Calculated properties

## full-Heusler SnMnNi2
MACE-MPA-0 (a learned potential that was trained on PBE), at its own relaxed structure and not DFT's results
volume: 14 Å³ per atom
measured: volume 13.91 Å³/atom (diffraction)